{"compound": "spinel Y₂CdSe₄", "space_group": "Fd3̄m", "method": "r2SCAN+rVV10", "volume [Å³/atom]": 28}
{"compound": "bilayer Ruddlesden-Popper Sr₃Mo₂O₇", "method": "DFT-r2SCAN", "volume [Å³/atom]": 14}
{"compound": "gadolinium ruthenium oxide (Gd₄Ru₆O₁₉)", "space_group": "I23", "method": "DFT-r2SCAN", "volume [Å³/atom]": 12}
{"compound": "lanthanum molybdenum oxide (La₂Mo₂O₇)", "space_group": "I4₁/a", "method": "r2SCAN+U", "volume [Å³/atom]": 14, "lab value": "La2Mo2O7 (Pnnm): volume = 13.05 Å³/atom (diffraction)"}
{"compound": "Ag2HgSiO4", "space_group": "Fmm2", "method": "DFT-r2SCAN", "volume [Å³/atom]": 14}
{"compound": "zirconium telluride (Zr₂Te)", "space_group": "Pnma", "method": "DFT-r2SCAN", "volume [Å³/atom]": 23}
{"compound": "Ag₅(PO₄)Se", "space_group": "P4/nmm", "method": "DFT-r2SCAN", "volume [Å³/atom]": 16}
{"compound": "Sc3FeC4", "space_group": "Immm", "method": "DFT-r2SCAN", "volume [Å³/atom]": 11, "lab value": "volume = 11.16 Å³/atom (293 K, diffraction)"}
{"compound": "CaPS₄", "space_group": "P1̄", "method": "r2SCAN+rVV10", "volume [Å³/atom]": 25}
{"compound": "calcium ruthenium fluoride (CaRuF₆)", "space_group": "R3̄", "method": "DFT-r2SCAN", "volume [Å³/atom]": 15}
{"compound": "La2OSeF2", "space_group": "R-3m", "method": "DFT-r2SCAN", "volume [Å³/atom]": 19}
{"compound": "Sr4Nb2O9", "space_group": "P63/m", "method": "DFT-r2SCAN", "volume [Å³/atom]": 16}
{"compound": "KLi4NbO5", "space_group": "P-1", "method": "DFT-r2SCAN", "volume [Å³/atom]": 11}
{"compound": "strontium aluminum arsenide (Sr₃AlAs₃)", "space_group": "Cmce", "method": "r2SCAN+rVV10", "volume [Å³/atom]": 28, "lab value": "volume = 28.48 Å³/atom (200 K, diffraction)"}
{"compound": "ytterbium oxide bromide", "space_group": "P4/nmm", "method": "r2SCAN+rVV10", "volume [Å³/atom]": 19, "lab value": "volume = 19.84 Å³/atom (diffraction)"}
{"compound": "RbIn5S8", "space_group": "C2/m", "method": "DFT-r2SCAN", "volume [Å³/atom]": 24}
{"compound": "V₂Si₄O₁₁", "space_group": "P1̄", "method": "r2SCAN+U", "volume [Å³/atom]": 12}
{"compound": "Ba₃AgSbO₆", "space_group": "R3̄c", "method": "DFT-r2SCAN", "volume [Å³/atom]": 17}
{"compound": "Mg₂Cd₂Te₃Se", "space_group": "C2", "method": "r2SCAN+rVV10", "volume [Å³/atom]": 32}
{"compound": "BiAlTeO₆", "space_group": "P312", "method": "DFT-r2SCAN", "volume [Å³/atom]": 12}
{"compound": "lanthanum pentaborate", "space_group": "P2₁/c", "method": "DFT-r2SCAN", "volume [Å³/atom]": 10, "lab value": "volume = 9.90 Å³/atom (diffraction)"}
{"compound": "Ho2Cu(SO4)2(TeO3)2", "space_group": "P-1", "method": "DFT-r2SCAN", "volume [Å³/atom]": 13, "lab value": "volume = 13.22 Å³/atom (100 K, diffraction)"}
{"compound": "ScP3O9", "space_group": "Cc", "method": "DFT-r2SCAN", "volume [Å³/atom]": 13, "lab value": "ScP3O9 (I-43d): volume = 14.24 Å³/atom (diffraction)"}
{"compound": "double perovskite Ba₂ZnUO₆", "method": "DFT-r2SCAN", "volume [Å³/atom]": 15}